{"compound": "PbGe2C", "space_group": "P3m1", "system": "-1% biaxial strain in the (0001) plane", "method": "LDA", "density of states within about 0.2 eV of the Fermi level [states/eV per atom]": 0.455, "mean Fermi velocity [10⁵ m/s]": 5.585}
{"compound": "Al₃CuNiCo", "space_group": "Amm2, no. 38", "system": "strained +3% in shear between [100] and [001]", "method": "optB88-vdW", "theoretical band gap [eV]": 0.00}
{"compound": "ZnPdLa₄O₈", "space_group": "C2/m, no. 12", "method": "PBE", "density [g/cm³]": 6.505, "mean distance to the nearest neighbour [Å]": 2.157, "lattice constant a [Å]": 13.53, "lattice constant b [Å]": 3.949, "lattice constant c [Å]": 8.256, "β of the conventional cell [°]": 98.19}
{"compound": "Y₃AlSc₂N₆", "space_group": "P2/m, no. 10", "method": "HSE06", "theoretical band gap [eV]": 1.17}
{"compound": "Cd2Hg3ZnTe6", "space_group": "P3m1", "system": "P3m1 order with 20% unlike pairs", "method": "PBEsol", "volume [Å³ per atom]": 33.4}
{"compound": "Cd₃PBi", "space_group": "Cmme, no. 67", "method": "PBE", "volume [Å³ per atom]": 27.5}
{"compound": "PbMgSeTe", "space_group": "R3m", "system": "on the lattice of PbCdSeTe", "method": "PBEsol", "lowest optical phonon at the zone centre (negative if imaginary) [cm⁻¹]": 59.02}
{"compound": "GaScYN₃", "space_group": "P3m1, no. 156", "system": "-1.2% equibiaxial strain in (0001)", "method": "HSE06", "theoretical smallest direct gap [eV]": 2.834}
{"compound": "CdSnTe2", "space_group": "Cmmm", "system": "+1.5% shear strain between [010] and [001]", "method": "PBE", "remark": "doubtful", "density of states within about 0.4 eV of the Fermi level [states/eV per atom]": 0.215}
{"compound": "Sn₄CuAu₃", "space_group": "C2/m, no. 12", "system": "-3% equibiaxial strain in (001)", "method": "PBE", "volume [Å³ per atom]": 22.2}
{"compound": "Ga₂BiN₃", "space_group": "Cm, no. 8", "method": "PBEsol", "volume [Å³ per atom]": 13.6}
{"compound": "BiSbSe₃", "system": "atomically thin sheet, in-plane strain: -2%, biaxial", "method": "PBE", "theoretical smallest direct gap [eV]": 1.144}
{"compound": "Co₆HfGe₆", "space_group": "P6/mmm, no. 191", "method": "LDA", "formation energy [eV per atom]": -0.44}
{"compound": "Al", "system": "at 6 gigapascals", "method": "PBE", "volume [Å³ per atom]": 15.4, "experimental value": "Al (Fm-3m) at ambient pressure: volume = 16.60 Å³/atom (diffraction)"}
{"compound": "ZrS₂", "space_group": "P3̄m1, no. 164", "system": "-1.5% equibiaxial strain in (0001)", "method": "HSE06@PBE", "theoretical band gap [eV]": 1.47, "experimental value": "unstrained ZrS2 (1T octahedral layered, P-3m1): band gap = 1.68 eV"}
{"compound": "TaC", "space_group": "P6̄2m, no. 189", "method": "r2SCAN", "density of states within about 0.2 eV of the Fermi level [states/eV per atom]": 0.540}
{"compound": "Na₂Si₂O₅", "space_group": "Ccc2, no. 37", "system": "+0.5% equibiaxial strain in (001)", "method": "PBE", "energy relative to the unstrained cell [meV/atom]": 0.207, "mean in-plane stress, positive in tension [GPa]": 0.701}
{"compound": "CuSnO₂", "system": "atomically thin sheet, -1.6% uniaxial strain along the shortest lattice vector", "method": "PBE", "energy relative to the unstrained cell [meV/atom]": 1.698, "uniaxial stress, positive in tension [N/m]": -0.893}
{"compound": "cementite (Fe₃C)", "space_group": "Pnma, no. 62", "system": "+2% [001] uniaxial strain, lateral dimensions fixed", "method": "LDA", "net magnetic moment [μB per atom]": 1.50, "experimental value": "unstrained Fe3C (cementite, Pnma): saturation moment per atom = 1.2 μB (291 K, average per Fe atom at 18 C)"}
{"compound": "CuInO", "space_group": "Aem2, no. 39", "system": "uniaxial strain ∥ [100]: -1.5%", "method": "PBEsol", "lattice constant a [Å]": 10.30, "lattice constant b [Å]": 6.375, "lattice constant c [Å]": 6.040, "density [g/cm³]": 6.511, "mean distance to the nearest neighbour [Å]": 1.984, "shortest distance from In to its first shell of neighbours [Å]": 2.102}
{"compound": "Cd₅S₂SeTe₂", "space_group": "R3m, no. 160", "system": "+1% equibiaxial strain in (0001)", "method": "MACE-MPA-0 (machine-learned potential)", "volume [Å³ per atom]": 31.6}
{"compound": "SnMg₄N₄", "space_group": "P4̄3m, no. 215", "method": "PBE", "shear modulus (Hill average) [GPa]": 56.65, "Young's modulus (Hill average) [GPa]": 142.8, "elastic constant C11 [GPa]": 206.1, "elastic constant C12 [GPa]": 46.05, "elastic constant C44 [GPa]": 44.83}
{"compound": "GaAlO3", "space_group": "Cm", "system": "-2.25% biaxial strain in the (100) plane", "method": "PBEsol", "energy relative to the unstrained cell [meV/atom]": 9.149, "mean in-plane stress, positive in tension [GPa]": -6.425}
{"compound": "Co₃Zr₃Ge₂Si", "space_group": "P6̄, no. 174", "method": "PBEsol", "density [g/cm³]": 7.783, "mean distance to the nearest neighbour [Å]": 2.516, "lattice constant a [Å]": 6.313, "lattice constant c [Å]": 3.856, "mean distance from the Zr site to its 15 nearest neighbours [Å]": 2.955}
{"compound": "WMoN2", "space_group": "P-3m1", "system": "-1.5% uniaxial strain along [1-100]", "method": "PBE", "density of states within about 0.2 eV of the Fermi level [states/eV per atom]": 0.434, "mean Fermi velocity [10⁵ m/s]": 7.435}
{"compound": "AlZr₂C MAX phase", "space_group": "P6₃/mmc, no. 194", "method": "PBEsol", "volume [Å³ per atom]": 17.0}
{"compound": "Al₄PtCo₂Ru", "space_group": "Cmmm, no. 65", "method": "SevenNet-0 (machine-learned potential)", "volume [Å³ per atom]": 12.8}
{"compound": "W₄S₅Se₃", "space_group": "P3m1, no. 156", "system": "-1% equibiaxial strain in (0001)", "method": "PET-OMAD-S+D3(BJ) (machine-learned potential)", "volume [Å³ per atom]": 17.1}
{"compound": "Ta3Ti3C4", "space_group": "P3m1", "method": "MACE-MPA-0 (machine-learned potential)", "formation energy [eV per atom]": -0.60}
{"compound": "CoAl2", "space_group": "P-3m1", "system": "spins alternating (10-10) planes", "method": "LDA", "volume [Å³ per atom]": 13.0}
{"compound": "BaSrO2", "space_group": "P4/mmm", "method": "PBE", "theoretical band gap [eV]": 2.21}
{"compound": "L10 NiFe", "space_group": "P4/mmm", "system": "+1% biaxial strain in the (001) plane", "method": "SevenNet-l3i5 (machine-learned potential)", "volume [Å³ per atom]": 11.3, "experimental value": "unstrained NiFe (P4/mmm): volume = 11.49 Å³/atom (diffraction)"}